- ScCoNi2Be2 (Cmmm): DFT (r2SCAN) volume 11 Å³ per atom
- niobium(III) nitride (P-6m2): DFT (r2SCAN) volume 11 Å³ per atom; vs experiment: NbN (Fm-3m): volume = 10.50 Å³/atom (diffraction)
- TaRe2Si (Fm-3m): DFT (r2SCAN) volume 15 Å³ per atom
- PaCoNi2Be2 (Cmmm): DFT (r2SCAN) volume 12 Å³ per atom